First-principles data

[PBE] LuRhSn (space group P-62m): E_form = -0.85 eV/atom
[r2SCAN] monoclinic OsAsTe (space group P2_1/c, No. 14), ISPIN = 1: E_form = -0.13 eV/atom
[r²SCAN+U] tetragonal Co2Ni2ZnO5 (space group I4/mmm, No. 139): E_form = -1.30 eV/atom
[r²SCAN+rVV10] rhombohedral PtRaI6 (space group R-3, No. 148): E_form = -0.78 eV/atom
[r2SCAN] cubic TlKGe2I6 (space group Fm-3m, No. 225): E_form = -0.61 eV/atom
[r2SCAN] tetragonal ordered Cs0.5Li0.5Pb (space group I-42d, No. 122): E_form = -0.35 eV/atom
[r2SCAN] NbW9 (space group P4/mmm): E_form = -0.03 eV/atom
[r²SCAN+rVV10] orthorhombic VFe2LiS4 (space group Fmm2, No. 42): E_form = -0.90 eV/atom
[r²SCAN+U+rVV10] monoclinic TcVBr2Cl4 (space group C2, No. 5): E_form = -1.11 eV/atom
[r²SCAN0] pseudowollastonite-type strontium metasilicate: E_form = -3.32 eV/atom [experiment: formation enthalpy = -1633.9 kJ/mol (298 K)]
[r²SCAN+rVV10] tetragonal AgKH2 (space group I4/mcm, No. 140): E_form = -0.11 eV/atom
[r2SCAN] rhombohedral Os3FeY2 (space group R-3m, No. 166): E_form = -0.28 eV/atom
[r2SCAN] Pt3In2 (space group R-3m): E_form = -0.57 eV/atom
[r2SCAN] rhombohedral ordered Sc0.5Al0.5N (space group R-3m, No. 166): E_form = -1.73 eV/atom
[r²SCAN+D4] orthorhombic antimony tribromide (space group Pnma, No. 62): E_form = -0.67 eV/atom [experiment: SbBr3 (orthorhombic): formation enthalpy = -259 kJ/mol]
[r²SCAN+D3] I2O5 (space group P-1): E_form = -0.22 eV/atom [experiment: I2O5 (P21/c): formation enthalpy = -158.1 kJ/mol]
[r²SCAN+rVV10] monoclinic Mg3TeS2 (space group Cc, No. 9): E_form = -1.41 eV/atom
[r2SCAN] orthorhombic CoCs4O2I (space group Cmmm, No. 65): E_form = -1.32 eV/atom
[r²SCAN+D4] monoclinic H4POI (space group Cm, No. 8): E_form = -0.43 eV/atom
[r2SCAN] tetragonal Bi2CdSr (space group I4/mmm, No. 139): E_form = -0.58 eV/atom
[r2SCAN] cubic IrBaRbH6 (space group F-43m, No. 216): E_form = -0.62 eV/atom
[PBE] HfPt6Sn (space group Fm-3m): E_form = -0.69 eV/atom
[r2SCAN] orthorhombic Ga3Pt3Mg2Nd (space group Amm2, No. 38): E_form = -0.85 eV/atom
[r2SCAN] AuSi2P3 (space group Imm2): E_form = -0.18 eV/atom
[r2SCAN] Li4Ge7O16 (space group P2/m): E_form = -1.90 eV/atom
[r2SCAN] hexagonal HfU2 (space group P6/mmm, No. 191), ISPIN = 1: E_form = 0.09 eV/atom
[r2SCAN] LiHf2Zr3Ga3 (space group P63/mcm): E_form = -0.44 eV/atom
[PBE] monoclinic NaSiBO4 (space group Pc, No. 7): E_form = -2.49 eV/atom
[PBE] monoclinic Rb2GeS3 (space group C2/m, No. 12): E_form = -0.96 eV/atom
[r²SCAN+U] orthorhombic Co2Cs3O5 (space group P2_12_12_1, No. 19): E_form = -1.33 eV/atom
[r²SCAN+U] FeBrCl (space group I-4): E_form = -1.02 eV/atom
[r2SCAN] trigonal Ca3BaSi2O8 (space group P-3m1, No. 164): E_form = -3.24 eV/atom